Simulation summary

Zn4S3Se (P3m1, trigonal), [0001] axis strained uniaxially by -1%
functional: GGA-PBE
m_e*: 0.17 m₀

Pb2HfSnO6 (P4/mmm, tetragonal)
functional: GGA-PBE
m_e*: 0.30 m₀

GaAlN2 (P3m1), +1.6% biaxial strain in the (0001) plane
functional: revPBE+D3(BJ)
m_e*: 0.24 m₀

MoSeTe (P-6m2, hexagonal)
functional: DFT-LDA
remark: doubtful
m_e*: 0.48 m₀

BiSbTe3, 2D slab
functional: GGA-PBE
m_e*: 0.10 m₀

Zn3InGaO6 (R3m, rhombohedral), under biaxial strain of +1.2% in the (0001) plane
functional: DFT-LDA
m_e*: 0.19 m₀
measured: unstrained Zn3InGaO6 (R-3m): electron mass 0.2 m_e (Seebeck coefficient against carrier density)

Hf2IrAgSn2 (R3m, rhombohedral), ε = +1.6% along [1-100], all other strain components zero
functional: GGA-PBE
remark: doubtful
m_e*: 0.42 m₀

silica (P6_222, hexagonal), under biaxial strain of +2% in the (0001) plane
functional: GLLB-SC
m_e*: 0.56 m₀
measured: SiO2 (amorphous): electron mass 0.5 m_e (film, tunnelling effective mass, thermally grown thin oxide, Fowler-Nordheim tunnelling)

KTlCl2 (P-3m1, trigonal)
functional: GGA-PBEsol
m_e*: 0.43 m₀

InAlPAs (Pm, monoclinic), [010] axis strained uniaxially by +1.5%
functional: r2SCAN meta-GGA
m_e*: 0.13 m₀

zinc-blende aluminum phosphide (F-43m, cubic)
functional: GLLB-SC
m_e*: 0.34 m₀

LuNaH2F2 (R3m, rhombohedral)
functional: PBE+D3(BJ)
remark: doubtful
m_e*: 6.79 m₀